GeO2 (space group C2/c) was studied in MACE-MPA-0+D3(BJ) (machine-learned potential), where its volume equals 13.4 Å³ per atom. In experiments on GeO2 (P42/mnm), the volume is 9.26 Å³/atom (diffraction).
Within optB88-vdW, Zr2Ag (space group I4/mmm) is found to have a volume of 21.3 Å³ per atom. In experiments on it, the volume is 21.08 Å³/atom (diffraction).
CdZnS2 (space group P3m1) (P3m1-type order, 38% pairs of dissimilar atoms) was studied in PET-MAD-S 1.6 (machine-learned potential), where its volume equals 22.4 Å³ per atom.
Li2FeNi3O8 (space group R-3m) (+2.25% (0001) biaxial strain) was studied in SevenNet-l3i5 (machine-learned potential), where its volume equals 10.2 Å³ per atom.
CsCl-type ScAl (-1% (001) biaxial strain) was studied in DFT-PBEsol, where its volume equals 18.6 Å³ per atom.
Sr2Ti2Sb2OF2 (space group I4/mmm) was studied in DFT-PBEsol, where its volume equals 19.1 Å³ per atom.
Within MEAM (force field), CoNiAl2 (space group Cmmm) (-0.5% (001) biaxial strain) (remark: doubtful: it relaxed to a cell whose proportions differ from the given one's by over 8%) is found to have a volume of 11.8 Å³ per atom.
Within PBE+D3(BJ), Cu6InSn (space group P4/mmm) (+1% biaxial strain in the (001) plane) is found to have a volume of 14.2 Å³ per atom.
hexagonal diamond Sn (space group P6_3/mmc) was studied in GFN1-xTB (tight binding), where its volume equals 34.5 Å³ per atom. Measurements on Sn (I41/amd) find a volume of 27.06 Å³/atom (298 K, diffraction).
Within DFT-PBE, LaYAl2O6 (space group R32) (+2% (0001) biaxial strain) is found to have a volume of 11.1 Å³ per atom.
TlGaSSe (space group P-6m2) was studied in SevenNet-l3i5+D3(BJ) (machine-learned potential) (remark: doubtful: it relaxed to a cell whose proportions differ from the given one's by over 8%), where its volume equals 28.7 Å³ per atom.
Within DFT-PBE, AgBiNI (space group Pm) (at 1.5 GPa) is found to have a volume of 24.2 Å³ per atom.